sulvanite Cu3VS4 (P-43m): theory against experiment

Volume. Measurements give 19.59 Å³/atom (diffraction). Calculations give 19.2 Å³/atom with SCAN, 19.43 Å³/atom with DFT (r2SCAN), 21.1 Å³/atom with RPBE, 20.26 Å³/atom with PBE0, 19.06 Å³/atom with r2SCAN+D4, 19.07 Å³/atom with AM05, 18.72 Å³/atom with PBE+D3, 18.82 Å³/atom with PET-OMAD-S (machine-learned potential), 19.38 Å³/atom with HSEsol, 18.07 Å³/atom with revPBE+D3, 18.02 Å³/atom with DFT-LDA, 18.85 Å³/atom with DFT (PBEsol), 18.85 Å³/atom with MACE-MPA-0+D3(BJ) (machine-learned potential) and 19.03 Å³/atom with r2SCAN+D3(BJ)-ATM.